Task: estimate the GGA-PBE result for cubic niobium nitride.
Answer: elastic constant C44 84.12 GPa, Poisson's ratio (Hill average) 0.309, longitudinal speed of sound in a polycrystal 7.711 km/s, transverse speed of sound in a polycrystal 4.051 km/s and elastic Debye temperature 610.5 K
Experiment gives it a C44 of 117 GPa (295 K, neutron scattering), a Poisson's ratio of 0.26 (sound velocity) and a Debye temperature of 363 K (calorimetric, heat capacity). Experiment gives NbN (hexagonal epsilon-NbN, P63/mmc) a longitudinal speed of sound of 8.77 km/s (ceramic, 300 K, ultrasonic interferometry) and a transverse speed of sound of 4.91 km/s (ceramic, 300 K, ultrasonic interferometry).

Task: estimate the GFN1-xTB (tight binding) result for Pb1 Si6 Sn1 in R3m.
Answer: elastic constant C44 17.98 GPa

Task: estimate the SevenNet-l3i5+D3(BJ) (machine-learned potential) result for As1 Cd2 Cl1 in R3m (remark: doubtful: the cell is unstable against strain in DFT).
Answer: elastic constant C44 3.94 GPa and Poisson's ratio (Hill average) 0.394

Q: What does GFN1-xTB (tight binding) give for Ga5 N1 P4 in R3m?
A: The elastic constant C44 is 33.09 GPa, the Poisson's ratio (Hill average) is 0.278, the Vickers hardness (empirical estimate) is 5.592 GPa, the longitudinal speed of sound in a polycrystal is 5.556 km/s, the transverse speed of sound in a polycrystal is 3.083 km/s and the elastic Debye temperature is 372.1 K.